Calculated properties

| compound | symmetry | system | functional | remark | result | measured |
|---|---|---|---|---|---|---|
| Hf₂S | P-3m1 | - | DFT (PBEsol) | - | room-temperature resistivity 22 μΩ-cm | - |
| Na₃LiBe₂S₄ | Cm | - | DFT (PBEsol) | - | volume per atom 17 A^3/atom | - |
| MnCo₅Sb | P4/mmm | - | DFT (PBEsol) | - | bulk modulus B 192 GPa | - |
| ordered Ti₀.₅Zr₀.₅O₂ | Pmc2₁ | - | DFT (PBEsol) | - | bulk modulus B 34 GPa | Ti0.5Zr0.5O2 (columbite-type (alpha-PbO2), disordered cations, Pbcn): bulk modulus 144 GPa (ceramic, 300 K, high-pressure x-ray diffraction) |
| CsNaGe₂H₆ | Pm | - | r2SCAN meta-GGA | - | relative permittivity ε_r (electronic contribution, averaged over directions) 3.106; n_∞ (orientational average) 1.762 | - |
| wurtzite MgTe | P6₃mc | under uniaxial strain of -2% in the [11-20] direction | HSE06 hybrid DFT | - | theoretical band-gap energy 3.3 eV | unstrained MgTe (β, wurtzite, P63mc): band gap 3.49 eV (direct) |
| TaAgGe2 | P4/nmm | - | DFT (PBEsol) | - | DOS within ~0.2 eV of E_F 0.325 states/eV per atom; polycrystalline shear modulus in the Voigt-Reuss-Hill approximation 60.27 GPa; Hill Young's modulus E_H 159.2 GPa; c11 219.8 GPa; c12 158.7 GPa; c13 97.32 GPa | - |
| V₂GaC | P6₃/mmc | under uniaxial strain of +2.4% in the [11-20] direction | DFT (PBEsol) | without LO-TO splitting | top zone-centre optical mode 728 cm^-1 | - |
| MoSi5C6 | P3m1 | - | r2SCAN meta-GGA | - | volume per atom 11 A^3/atom | - |
| Hf2AlC | R3m | - | r2SCAN meta-GGA | - | volumetric mass density 9.926 g/cm^3; mean nearest-neighbour distance 2.443 Å; length of lattice vector a 3.254 Å; c-axis lattice parameter 21.67 Å; ⟨d⟩ from the Hf site to its 3 NNs 2.257 Å | Hf2AlC (P63/mmc): density 9.94 g/cm³ (theoretical density from lattice parameters) |
| Mn₄FeNi₃ | Fmm2 | - | MACE-MPA-0 (machine-learned potential) | - | polycrystalline shear modulus in the Voigt-Reuss-Hill approximation 78.46 GPa; Hill Young's modulus E_H 194.2 GPa; highest Gamma-point phonon wavenumber of the calculated cell 249.4 cm^-1; energy relative to the composition-weighted average of MnFe and MnNi in their Pmmn forms 4.604 meV per atom; VRH Poisson's ratio 0.238; longitudinal wave velocity of the polycrystalline aggregate 5.187 km/s | - |
| YIrP | P-62m | - | PET-OMat-S (machine-learned potential) | - | bulk modulus B 154 GPa | - |
| Sc6Zn2AlIn3 | I4mm | - | DFT-LDA | doubtful: it includes the strain energy of another functional's geometry | energy relative to the composition-weighted average of Sc₃ZnAl₂ and Sc₃ZnIn₂ in their P4/mmm forms 6.428 meV per atom | - |
| FeSi | Pm-3m | -1% (110) biaxial strain | HSE12s | doubtful: the average over energy may be far from the value at the Fermi level itself, and can even change the other way | DOS within ~0.2 eV of E_F 0.046 states/eV per atom | - |
| CaSb2HfO6 | R3 | - | DFT (PBEsol) | - | heat of formation -2.3 eV per atom | - |
| LaAuCo₂ | R3m | - | PBEsol+SOC | - | magnetic moment per atom 0.6 μB per atom | - |
| HfZrPtSe6 | Cm | - | r2SCAN+SOC | doubtful: it includes the strain energy of another functional's geometry | heat of formation -1.1 eV per atom | - |
| BaCaCu₂P₂ | P-3m1 | - | PET-OMat-S (machine-learned potential) | - | minimum optical phonon frequency ω_min at the Γ point (imaginary modes negative) 85.16 cm^-1 | - |
| Nb₅Ni | Cmmm | at a pressure of 15 GPa | PET-MAD-S 1.6 (machine-learned potential) | - | minimum optical phonon frequency ω_min at the Γ point (imaginary modes negative) 121.4 cm^-1 | - |
| chalcopyrite MgSiP2 | I-42d | +1.5% shear strain between [100] and [001] | r2SCAN meta-GGA | - | minimum optical phonon frequency ω_min at the Γ point (imaginary modes negative) 132.5 cm^-1; relative permittivity ε_r (electronic contribution, averaged over directions) 7.719; n_∞ (orientational average) 2.778 | unstrained MgSiP2 (I-42d): electronic permittivity 7.423 (single crystal, in the basal plane, ellipsometry) |
| LaZrNi₂Ge₂ | P-3m1 | - | optPBE-vdW | - | DOS within ~0.2 eV of E_F 0.618 states/eV per atom | - |
| NbCo₂Zn | Fm-3m | - | HSE06 hybrid DFT | doubtful; without LO-TO splitting | top zone-centre optical mode 235 cm^-1 | - |
| Ti2Ru2NiCuAl2 | P-4m2 | - | MS-PBEl | - | DOS within ~0.2 eV of E_F 0.677 states/eV per atom | - |
| Ru | - | under uniaxial strain of +1.5% in the [0001] direction | DFT (PBEsol) | - | volume per atom 13 A^3/atom | unstrained Ru (P63/mmc): volume 13.57 Å³/atom (diffraction) |